Simulation summary

According to PET-OMAD-S+D3(BJ) (machine-learned potential), BeZn₃Te₄ (space group I4̄2m, tetragonal) (+2% isotropic strain within the (001) plane) has a mean atomic volume of 25.9 Å³/atom.

At the MS-B86bl level, HfMnAu₄ (space group P4/mmm, tetragonal) (P = 8 GPa) shows a mean atomic volume of 16.6 Å³/atom.

According to r2SCAN, ScNbGe (space group P4/nmm) has a mean atomic volume of 19.0 Å³/atom.

At the r2SCAN level, SbInO₃ (space group Pnma, orthorhombic) shows a mean atomic volume of 13.5 Å³/atom.

According to r2SCAN, TiMo₂GaC₂ (space group P6₃/mmc, hexagonal) has a mean atomic volume of 12.0 Å³/atom.

At the rVV10 level, ZrMoSe3Te (space group P3m1) (-0.5% biaxial strain in the (0001) plane) shows a mean atomic volume of 24.5 Å³/atom.

According to LAK, ordered Ga₀.₅Al₀.₅BN₂ (space group Pm, monoclinic) (-1.5% isotropic strain within the (010) plane) has a mean atomic volume of 8.2 Å³/atom.

At the r2SCAN level, Ca3Al2As4 (space group C2/c) (+2.4% biaxial strain in the (010) plane) shows a mean atomic volume of 25.1 Å³/atom.

At the PBEsol level, Y₂ZrN₃ (space group P3̄m1, trigonal) shows a mean atomic volume of 13.3 Å³/atom.

According to MACE-MPA-0+D3(BJ) (machine-learned potential), Sb₂Se₂Te (space group R3̄m, rhombohedral) has a mean atomic volume of 27.9 Å³/atom. In the lab, Sb2Se2Te (R3m) shows a volume of 28.79 Å³/atom (diffraction).

At the r2SCAN level, TaMn4Ru (space group F-43m) (+2% biaxial strain in the (111) plane) shows a mean atomic volume of 12.4 Å³/atom.

At the PBEsol level, CuInSiSe4 (space group I-4) shows a mean atomic volume of 24.4 Å³/atom.

According to HSE06, ordered Si₀.₅Sn₀.₅ (space group P6̄m2, hexagonal) (P = 2 GPa) has a mean atomic volume of 26.2 Å³/atom.

According to GFN1-xTB (tight binding), GaAl₅P₆ (space group P4̄m2, tetragonal) (P = 2 GPa) has a mean atomic volume of 21.0 Å³/atom.

According to LDA, MgYCuP₂ (space group Cm, monoclinic) has a mean atomic volume of 17.9 Å³/atom.

At the LDA level, CsTlHfF₆ (space group P312, trigonal) shows a mean atomic volume of 21.0 Å³/atom.